First-principles data

Q: What does GGA-PBEsol give for a sheet of W₂MoTe₂SSe₃ (biaxial in-plane strain ε = +1.5%) (remark: doubtful)?
A: The electron affinity is 3.9 eV.

Measurements on Na2CoGeO4 (Pc) find a volume of 13.38 Å³/atom (diffraction).
Task: estimate the GGA-PBEsol result for orthorhombic Na₂CoGeO₄ (Pmn2₁, no. 31) (treated as non-magnetic).
Answer: volume 13 Å³ per atom

Task: estimate the LDA result for trigonal CuNi₂AuSn₂ (P3̄m1, no. 164).
Answer: density of states within about 0.2 eV of the Fermi level 0.341 states/eV per atom

Q: What does LDA give for rhombohedral ordered Zr₁.₅Ti₁.₅Hg (R32, no. 155) (biaxially strained by -1% in the (101̄0) plane)?
A: The lattice constant c is 9.085 Å, the density is 9.303 g/cm³, the mean distance to the nearest neighbour is 2.695 Å, the shortest distance from Zr to its first shell of neighbours is 2.626 Å, the longest distance from Zr to its first shell of neighbours is 3.303 Å and the strain normal to the (10-10) plane is 0.876 %.

Experimentally, unstrained LiCl (NaCl structure, Fm-3m) has a band gap of 9.4 eV.
Q: What does HSE06@PBE give for rock-salt LiCl (Fm-3m) (+1.6% biaxial strain in the (110) plane)?
A: The calculated smallest direct gap is 7.657 eV.

Q: What does BLYP give for rhombohedral YZnGaO₄ (R3m, no. 160) (biaxially strained by +0.8% in the (101̄0) plane)?
A: The calculated smallest direct gap is 2.584 eV.

Task: estimate the MACE-MPA-0 (machine-learned potential) result for trigonal Fe₅Mn (P3̄m1, no. 164).
Answer: energy of formation 0.1 eV per atom

Q: What does GGA-PBEsol give for trigonal Cr₂WMoN₄ (P3m1, no. 156) (biaxially strained by -3.6% in the (0001) plane) (remark: doubtful)?
A: The density of states within about 0.4 eV of the Fermi level is 0.536 states/eV per atom, the energy relative to the unstrained cell is 59.21 meV/atom and the mean in-plane stress, positive in tension is -31.02 GPa.

Q: What does r²SCAN give for cubic ordered Sn₀.₁₂₅Si₀.₈₇₅ (P4̄3m, no. 215)?
A: The volume is 22 Å³ per atom.

Task: estimate the GGA-PBEsol result for monoclinic Sc₂InAlN₄ (P2/m, no. 10) (strained +1.8% in shear between [100] and [010]).
Answer: energy relative to the unstrained cell 1.459 meV/atom and shear stress 2.384 GPa

Task: estimate the PET-OMat-S (machine-learned potential) result for orthorhombic PdNi₃ (Pmmm, no. 47).
Answer: volume 12 Å³ per atom

Task: estimate the PET-OMat-S (machine-learned potential) result for monoclinic TiSi₃O₈ (C2/m, no. 12).
Answer: volume 9 Å³ per atom

Task: estimate the LAK result for tetragonal ordered Hf₀.₅Ti₀.₅S₂ (I4̄m2, no. 119).
Answer: volume 23 Å³ per atom

Task: estimate the GGA-PBE result for tetragonal strontium magnesium tungstate (-3% biaxial (001) strain at constant perpendicular cell length).
Answer: energy relative to the unstrained cell 23.91 meV/atom and mean in-plane stress, positive in tension -10.42 GPa

Task: estimate the LDA result for cubic rubidium nickel fluoride (Pm3̄m, no. 221).
Answer: mean electron mass 2.21 electron masses

Q: What does GGA-PBEsol give for rhombohedral Mn₂NiPdSb₂ (R3m, no. 160)?
A: The density of states within about 0.2 eV of the Fermi level is 0.266 states/eV per atom, the spin polarisation near the Fermi level is 79.07 % and the largest spin moment on one atom is 3.672 μB.